Computed values

DFT-r2SCAN run on Cu4 Ti3 (#139), -2.4% uniaxial deformation along [001] finished: mean lateral strain ε_lat = 0.829 %
HSE06+D3 run on Bi2 O1 S2 (#129), under biaxial strain of -1.5% in the (001) plane finished: calculated band gap = 1.3 eV [expt.: unstrained Bi2 O1 S2 (tetragonal layered, CeOBiS2 type, P4/nmm): band gap 0.99 eV (powder, diffuse reflectance)]
DFT-PBEsol run on F6 Ge1 K2 Mn1 (#148), parallel spin alignment finished: mean atomic volume = 15 A^3/atom
PBEsol0 run on Cs1 O8 Sc1 Te2 (#164), in the unit cell of ScCsSe2O8 finished: calculated band gap = 5.6 eV
DFT-r2SCAN run on Mg6Ag2Ga (P-3m1) finished: mean atomic volume = 19 A^3/atom
BEEF-vdW run on Sr2RuAlO6 (Fm-3m), +2% biaxial strain in the (001) plane (remark: not the ground state) finished: mean atomic volume = 12 A^3/atom
N12-SX run on Au1 Cd1 K1 S2 (#13) finished: calculated band gap = 3.0 eV
B3PW91 run on Cd1 Pb3 Se2 Te2 (#166), under biaxial strain of -0.75% in the (11-20) plane finished: calculated band gap = 1.4 eV
optB86b-vdW run on C4H4GaI3N2 (#2), -3.6% biaxial strain in (010), no Poisson relaxation finished: calculated band gap = 2.1 eV
DFT (LDA) run on Cl6 Ir1 Li1 Rb1 (#149), in the unit cell of CsLiIrCl6 finished: near-Fermi-level density of states (DOS, window half-width ≈ 0.2 eV) = 0.848 states/eV per atom, DOS spin polarization near EF = -53.22 %, largest atomic spin magnetic moment = 0.498 μ_B
r²SCAN+D3(BJ) run on Hg2 Se1 Te2 Zn1 (#156), at 2 GPa finished: mean atomic volume = 29 A^3/atom
DFT-HSE06 run on C1 Ga2 Sc4 (#139), in the unit cell of Y4CGa2 finished: calculated band gap = 0.0 eV
r²SCAN+D3(BJ) run on O2 Se1 (#15) finished: E_form = -0.7 eV atom⁻¹ [expt.: O2 Se1 (P42/mbc): formation enthalpy -56.33 kcal/mol, or -0.8142 eV/atom (298 K)]
DFT-HSE06 run on Cs2PdF6 (Fm-3m) finished: calculated band gap = 4.4 eV
DFT-r2SCAN run on Li4 O6 Rb2 U1 (#164) finished: mean atomic volume = 14 A^3/atom
HSE06+BSE run on Cs1 F6 Rb2 Y1 (#225) finished: exciton binding energy (lowest direct state) = 1.375 eV, photon energy of the first optically allowed exciton resonance = 6.004 eV, strong-absorption edge at α = 10 × 10⁴ cm⁻¹ = 5.866 eV, spectral reflectance at 589 nm = 3.693 %, index of refraction at 589 nm = 1.476
DFT-HSE06 run on Mn3Al2B2 (Cmmm), spins ferromagnetic finished: magnetization M = 0.6 μ_B/atom
TASK run on C6 Hf1 Si2 Ti3 (#156), +2.4% uniaxial deformation along [11-20] finished: calculated minimum direct energy gap = 1.300 eV
DFT-r2SCAN run on Si3P4 (P-43m), on the lattice of Si3As4 finished: isotropic shear modulus μ (Hill approximation) = 46.58 GPa, polycrystalline Young's modulus (Hill) = 103.5 GPa, elastic tensor component C11 = 92.53 GPa, elastic tensor component C12 = 20.11 GPa, elastic tensor component C44 = 55.14 GPa
DFT-r2SCAN run on Co8 Ni1 Rh2 (#12) finished: E_form = 0.0 eV atom⁻¹
HSE06+BSE run on MgZnSn2P4O16 (C2/m) finished: index of refraction n at a wavelength of 589 nm accounting for electron-hole attraction = 1.752
PBEsol+DMFT run on Al3 Fe5 (#71) finished: maximum long-time d-shell magnetic moment in the paramagnetic phase = 2.065 μ_B, highest instantaneous on-site magnetic moment of the d electrons = 2.442 μ_B
DFT-PBEsol run on Fe1 V2 (#164) finished: E_form = -0.2 eV atom⁻¹
PBEsol+SOC run on Pd3 V1 (#221), +1% biaxial strain in (001), no Poisson relaxation finished: near-Fermi-level density of states (DOS, window half-width ≈ 0.2 eV) = 1.235 states/eV per atom, largest atomic spin magnetic moment = 1.366 μ_B, largest orbital moment magnitude on any atom = 0.025 μ_B